Ba2ZnO2BrCl (space group Cm) | HSE | formation energy from the elements -2.35 eV/atom
Ba2MgH6 (space group Fm-3m) | PET-OMAD-S+D3(BJ) (machine-learned potential) | formation energy from the elements -0.53 eV/atom
HfTa2Mo (space group P4/mmm) | PET-MAD-S 1.6 (machine-learned potential) | formation energy from the elements -0.10 eV/atom
Sc4Sb2AsTe (space group Cmmm) | SG4 | formation energy from the elements -1.15 eV/atom
Ag2ZnSiS2Se2 (space group Fmm2) | r2SCAN-L | formation energy from the elements -0.47 eV/atom
Ag2Cu3Zn (space group P4/mmm) | HSE | formation energy from the elements 0.02 eV/atom
dititanium nitride (space group Cmcm) | GGA-PBEsol | formation energy from the elements -1.42 eV/atom; vs measured: Ti2N (P42/mnm): formation enthalpy -397.4 kJ/mol, or -1.373 eV/atom (handbook value quoted as experimental)
Y3Ir2CuAl3 (space group P-62m) | r²SCAN | formation energy from the elements -0.80 eV/atom